Simulation summary

* Zn3Ca in Pm-3m: PBEsol+D3(BJ) electronic density of states near the Fermi level (within about 0.2 eV) 0.517 states/eV per atom, ⟨vF⟩ 7.711 10⁵ m/s
* L12 Ir3Nb, uniaxial [111] strain of +2%: OFR2 cell volume per atom 14.9 Å3/atom [measured: unstrained Ir3Nb (Pm-3m): volume = 14.75 Å³/atom (diffraction)]